Computed values

crystal & symmetry & system & functional & remark & result & experiment \\
\hline
Mo$_2$SSe$_2$Te & - & 2D form & TASK & - & computed max. energy gap near E$_F$ 1.508 eV; computed gap between the highest occupied and lowest unoccupied levels 1.508 eV & - \\
CaCr$_2$O$_8$Sr & No. 119 & V$_\text{O}$[0] (site 2 of 2), 36 atoms per supercell & vdW-DF-cx & doubtful & computed max. energy gap near E$_F$ 1.176 eV & - \\
SnCl$_2$ (stannous chloride) & No. 12 & V$_\text{Cl}$[0] (site 1 of 3), 27 atoms per supercell & PBE0-1/3 & doubtful & computed max. energy gap near E$_F$ 1.939 eV & undoped SnCl2 (Pnma): band gap = 3.9 eV \\
CsCu$_3$K$_2$Sb$_2$ & No. 166 & - & LDA & - & computed max. energy gap near E$_F$ 1.107 eV; computed gap between the highest occupied and lowest unoccupied levels 1.107 eV & - \\
Cd$_4$HgMgTe$_6$ & No. 8 & V$_\text{Te}$[0] (site 6 of 6), 36 atoms per supercell & r2SCAN+D3(BJ)-ATM & - & computed max. energy gap near E$_F$ 1.441 eV; computed gap between the highest occupied and lowest unoccupied levels 1.441 eV & - \\
AgNCO & P21/m & - & PBEsol0 & - & computed max. energy gap near E$_F$ 5.022 eV; computed gap between the highest occupied and lowest unoccupied levels 5.022 eV & - \\
SiO$_2$ (silica) & No. 36 & S$_\text{O}$ (site 5 of 5), x_S = 6.25% & HSE06 & - & computed max. energy gap near E$_F$ 6.099 eV; computed gap between the highest occupied and lowest unoccupied levels 6.099 eV & undoped SiO2 (quartz, P3121): band gap = 9.0 eV (approximate) \\
Pb$_6$SSe$_3$Te$_2$ & No. 99 & Te$_\text{Se}$[0] (site 1 of 3), 24 atoms per supercell & rev-vdW-DF2 & - & computed max. energy gap near E$_F$ 0.351 eV; computed gap between the highest occupied and lowest unoccupied levels 0.351 eV & - \\
cubic perovskite strontium metasilicate & - & - & revM11 & - & computed max. energy gap near E$_F$ 10.78 eV; computed gap between the highest occupied and lowest unoccupied levels 10.78 eV & - \\
shcherbinaite (vanadium pentoxide) & - & Ru$_\text{V}$, 1 out of 8 & DD-RSH-CAM & doubtful & computed max. energy gap near E$_F$ 3.385 eV & undoped V2O5 (Pmmn): band gap = 2.17 eV \\
2H-molybdenum disulfide & No. 194 & Ce$_\text{Mo}$, 1 out of 8 & DD-RSH-CAM & doubtful: the moment doesn't fit the electron count, so bands are partly filled on this k-mesh & computed max. energy gap near E$_F$ 0.742 eV; computed gap between the highest occupied and lowest unoccupied levels 0.000 eV; total spin magnetic moment of the cell 0.500 Bohr magnetons; maximum atom-resolved spin moment 0.115 Bohr magnetons & - \\
wolframite-type magnesium molybdate & No. 13 & Pd$_\text{Mg}$, 1 out of 4 & LAK & - & computed max. energy gap near E$_F$ 1.037 eV; computed gap between the highest occupied and lowest unoccupied levels 1.037 eV & undoped MgMoO4 (C2/m): band gap = 4.97 eV (single crystal, optical absorption edge) \\
wurtzite gallium nitride & No. 186 & Re$_\text{Ga}$, x_Re = 2.78% & sX-LDA & - & computed max. energy gap near E$_F$ 2.143 eV; computed gap between the highest occupied and lowest unoccupied levels 0.637 eV; total spin magnetic moment of the cell 0.000 Bohr magnetons; maximum atom-resolved spin moment 0.002 Bohr magnetons & undoped GaN (2H, P63mc): band gap = 3.44 eV (direct) \\
Cd$_3$SnTe$_4$ & No. 121 & - & HSE06 & - & computed max. energy gap near E$_F$ 1.233 eV; computed gap between the highest occupied and lowest unoccupied levels 1.233 eV & - \\
GdS$_2$Tl & No. 166 & V$_\text{S}$[0], 28 atoms per supercell & DD-r2SCANH & - & computed max. energy gap near E$_F$ 1.042 eV; computed gap between the highest occupied and lowest unoccupied levels 0.823 eV; total spin magnetic moment of the cell 49 Bohr magnetons; maximum atom-resolved spin moment 7.032 Bohr magnetons & - \\
Ba2InGaO5 & Ima2 & Cd substituting for Ga, 1 in 4 & DD-RSH-CAM & doubtful: the cells may be in different spin or electronic states, so their differences needn't come from the stated change & computed max. energy gap near E$_F$ 2.821 eV; computed gap between the highest occupied and lowest unoccupied levels 0.932 eV; total spin magnetic moment of the cell 1 Bohr magnetons; maximum atom-resolved spin moment 0.404 Bohr magnetons & - \\